DFT results

formula	space group	case	method	result	lab value
BaRuCdH₆	Cm	-	r²SCAN	unit cell dimension a 8.355 Å; unit-cell parameter b 5.063 Å; c-axis length 5.177 Å; mass per unit volume 5.426 g cm⁻³; average nearest-neighbour interatomic distance 1.818 Å; angle between the a and c axes of the conventional cell 94.20 °	-
TiAl	P4/mmm	-	r²SCAN	unit cell dimension a 2.814 Å; c-axis length 12.58 Å; mass per unit volume 3.743 g cm⁻³; average nearest-neighbour interatomic distance 2.814 Å	TiAl (γ, tetragonal, P4/mmm): density = 3.84 g/cm³
monoclinic Cu2GeS3	Cc	-	PBEsol	unit cell dimension a 6.383 Å; unit-cell parameter b 11.12 Å; c-axis length 6.418 Å; mass per unit volume 4.569 g cm⁻³; average nearest-neighbour interatomic distance 2.240 Å; angle between the a and c axes of the conventional cell 109.2 °	a = 5.3 Å (on the paper's own axes), density = 4.36 g/cm³
KCaI₂Br	P1	-	r²SCAN	unit cell dimension a 7.885 Å; unit-cell parameter b 8.004 Å; c-axis length 8.855 Å; mass per unit volume 3.241 g cm⁻³; average nearest-neighbour interatomic distance 3.071 Å; shortest Ca–neighbor distance in the first coordination shell 2.913 Å	-
gray Se	-	ε_biax = -3% in the (0001) plane	r2SCAN+D3(BJ)	unit cell dimension a 4.187 Å; mass per unit volume 5.086 g cm⁻³; (0001) out-of-plane strain 1.465 %	unstrained Se (P3121): density = 4.819 g/cm³; unstrained Se (hexagonal (hP3), P3121): a = 4.366, c = 4.959 Å
Hg₂ZnSeTe₂	Imm2	under an applied pressure of 3 GPa	r²SCAN	unit cell dimension a 4.335 Å; unit-cell parameter b 4.370 Å; c-axis length 18.53 Å; mass per unit volume 7.576 g cm⁻³; average nearest-neighbour interatomic distance 2.625 Å	-
GaAlAsSb	Pmm2	ε_biax = -1.5% in the (001) plane	r²SCAN	unit cell dimension a 4.122 Å; unit-cell parameter b 4.127 Å; c-axis length 5.995 Å; mass per unit volume 4.778 g cm⁻³; average nearest-neighbour interatomic distance 2.515 Å; shortest Ga–neighbor distance in the first coordination shell 2.492 Å	-
Hf₄PtPd	P4/mmm	under uniaxial strain of -1.2% in the [001] direction	r²SCAN	unit cell dimension a 3.302 Å; c-axis length 10.56 Å; mass per unit volume 14.64 g cm⁻³; average nearest-neighbour interatomic distance 2.868 Å; shortest Pd–neighbor distance in the first coordination shell 2.875 Å; d_max from Pd to its first coordination shell 2.875 Å	-
BeZnTe₂	R3m	-	r²SCAN	unit cell dimension a 4.166 Å; c-axis length 20.45 Å; mass per unit volume 5.341 g cm⁻³; average nearest-neighbour interatomic distance 2.502 Å; shortest Te–neighbor distance in the first coordination shell 2.444 Å; d_max from Te to its first coordination shell 2.634 Å	-
AlBPSb	P3m1	-1% biaxial strain in the (0001) plane	r²SCAN	unit cell dimension a 3.730 Å; c-axis length 6.373 Å; mass per unit volume 4.121 g cm⁻³; average nearest-neighbour interatomic distance 2.153 Å; shortest B–neighbor distance in the first coordination shell 1.992 Å; d_max from B to its first coordination shell 1.992 Å	-
Cs2CdS2	Ibam	-	HSE06	unit cell dimension a 7.489 Å; unit-cell parameter b 13.96 Å; c-axis length 6.788 Å; mass per unit volume 4.139 g cm⁻³; average nearest-neighbour interatomic distance 2.972 Å; mean interatomic distance between sulfur and its 2 nearest neighbouring atoms 2.586 Å	-
TiAl3-type NbGa₃	-	-	r²SCAN	unit cell dimension a 3.791 Å; c-axis length 8.721 Å; mass per unit volume 8.004 g cm⁻³; average nearest-neighbour interatomic distance 2.681 Å; shortest Ga–neighbor distance in the first coordination shell 2.681 Å; d_max from Ga to its first coordination shell 2.889 Å	a = 3.79 Å (TiAl3 type (DO22))
PbSnSeTe	Amm2	ε_biax = +1% in the (010) plane	r2SCAN+rVV10	unit cell dimension a 4.522 Å; unit-cell parameter b 4.373 Å; c-axis length 12.33 Å; mass per unit volume 7.255 g cm⁻³; average nearest-neighbour interatomic distance 2.870 Å; shortest Se–neighbor distance in the first coordination shell 2.682 Å	-
SrMg₂Y	Fm3̄m	-	r²SCAN	unit cell dimension a 7.982 Å; mass per unit volume 2.941 g cm⁻³; average nearest-neighbour interatomic distance 3.456 Å	-
Na₂PtSe₂	Cmc2₁	under uniaxial strain of +1.2% in the [010] direction	HSE06	unit cell dimension a 3.699 Å; unit-cell parameter b 10.94 Å; c-axis length 11.31 Å; mass per unit volume 5.788 g cm⁻³; average nearest-neighbour interatomic distance 2.677 Å; shortest Pt–neighbor distance in the first coordination shell 2.470 Å	-
CsMgN₃O₆	R3	-	r²SCAN	unit cell dimension a 7.572 Å; c-axis length 9.026 Å; mass per unit volume 3.282 g cm⁻³; average nearest-neighbour interatomic distance 1.495 Å	-
B₄PAs₂Sb	Pmm2	ε_biax = -0.5% in the (100) plane	r²SCAN	unit cell dimension a 3.421 Å; unit-cell parameter b 3.402 Å; c-axis length 9.674 Å; mass per unit volume 5.101 g cm⁻³; average nearest-neighbour interatomic distance 2.065 Å; shortest P–neighbor distance in the first coordination shell 2.004 Å	-
SiSn	Pmna	-	r²SCAN	unit cell dimension a 4.189 Å; unit-cell parameter b 8.548 Å; c-axis length 5.941 Å; mass per unit volume 4.584 g cm⁻³; average nearest-neighbour interatomic distance 2.488 Å	-
TiSi₃C₄	P4̄m2	-	r²SCAN	unit cell dimension a 3.131 Å; c-axis length 8.993 Å; mass per unit volume 3.393 g cm⁻³; average nearest-neighbour interatomic distance 1.908 Å; shortest Ti–neighbor distance in the first coordination shell 2.019 Å; d_max from Ti to its first coordination shell 2.019 Å	-
KNa₂Sc₃Se₆	Cm	-	r²SCAN	unit cell dimension a 6.815 Å; unit-cell parameter b 11.80 Å; c-axis length 7.647 Å; mass per unit volume 3.923 g cm⁻³; average nearest-neighbour interatomic distance 2.797 Å; angle between the a and c axes of the conventional cell 107.3 °	-
monoclinic Y2O3	C2/m	-	HSE06	unit cell dimension a 13.94 Å; unit-cell parameter b 3.480 Å; c-axis length 8.593 Å; mass per unit volume 5.487 g cm⁻³; average nearest-neighbour interatomic distance 2.228 Å; angle between the a and c axes of the conventional cell 100.3 °	a = 13.892, b = 3.494, c = 8.614 Å (synchrotron powder XRD, on the paper's own axes), density = 5.41 g/cm³ (monoclinic, theoretical (X-ray) density)
AgAlS₂	P4̄m2	under an applied pressure of 0.5 GPa	r²SCAN	unit cell dimension a 3.720 Å; c-axis length 6.081 Å; mass per unit volume 3.926 g cm⁻³; average nearest-neighbour interatomic distance 2.339 Å; shortest S–neighbor distance in the first coordination shell 2.269 Å; d_max from S to its first coordination shell 2.548 Å	AgAlS2 (chalcopyrite, I-42d) at ambient pressure: density = 3.94 g/cm³
Ti2Ga	Immm	-	r²SCAN	unit cell dimension a 2.997 Å; unit-cell parameter b 3.596 Å; c-axis length 8.947 Å; mass per unit volume 5.699 g cm⁻³; average nearest-neighbour interatomic distance 2.757 Å	-
In5N4P	R3m	-0.75% uniaxial strain along [0001]	r²SCAN	unit cell dimension a 3.642 Å; c-axis length 45.13 Å; mass per unit volume 6.353 g cm⁻³; average nearest-neighbour interatomic distance 2.192 Å; shortest N–neighbor distance in the first coordination shell 2.140 Å; d_max from N to its first coordination shell 2.207 Å	-